Computed values

Formula & Symmetry & System & Functional & Remark & Cell volume per atom [A^3/atom] & experiment \\
\hline
ZrTi3Ge2 & Fmm2 & +1.6% uniaxial strain along [100] & SevenNet-0 (machine-learned potential) & - & 18 & - \\
C$_{6}$H$_{10}$N$_{2}$O$_{4}$ & Ibam & at a pressure of 2 GPa & MACE-MPA-0+D3(BJ) (machine-learned potential) & - & 8 & C6H10N2O4 (Ibam) at ambient pressure: volume = 8.17 Å³/atom (293 K, diffraction) \\
Ga$_{2}$NbTa$_{2}$ & P4/mbm & - & HSEsol & - & 16 & - \\
USiS & P4/nmm & (001) plane strained biaxially by +2.4% & TM & - & 19 & unstrained USiS (P4/nmm): volume = 19.59 Å³/atom (diffraction) \\
GeH$_{3}$Cl & Cmc2$_{1}$ & - & r2SCAN+D3(BJ) & - & 16 & - \\
NiKCs$_{2}$F$_{6}$ & Fm-3m & - & PET-OMat-S (machine-learned potential) & - & 19 & - \\
CuBiBaTe$_{3}$ & Cmcm & - & WC & - & 31 & - \\
Ga$_{5}$Mn$_{2}$ & P4/mbm & (110) plane strained biaxially by +1.2% & r²SCAN & doubtful & 15 & unstrained Ga5Mn2 (P4/mbm): volume = 15.19 Å³/atom (293 K, diffraction) \\
Al$_{4}$Ga$_{2}$N$_{3}$P$_{3}$ & Cm & (100) plane strained biaxially by +1% & r²SCAN & - & 15 & - \\
ordered Sn$_{0.5}$Si$_{0.5}$O$_{2}$ & P312 & - & GGA-PBEsol & - & 20 & - \\
VTe$_{2}$ & P6$_{3}$mc & - & rev-vdW-DF2 & - & 25 & VTe2 (C2/m): volume = 24.47 Å³/atom (diffraction) \\
C$_{32}$H$_{26}$P$_{2}$O$_{4}$ & P-1 & - & vdW-DF3-opt2 & - & 9 & - \\